Computed values

Experiment gives TaAlO4 (C2/m) at ambient pressure a volume of 11.73 Å³/atom (diffraction). We ran PET-OMat-S+D3(BJ) (machine-learned potential) on TaAlO<sub>4</sub> in P-4m2 (at 4 GPa) and found that its mean atomic volume is 9.7 Å^3/atom.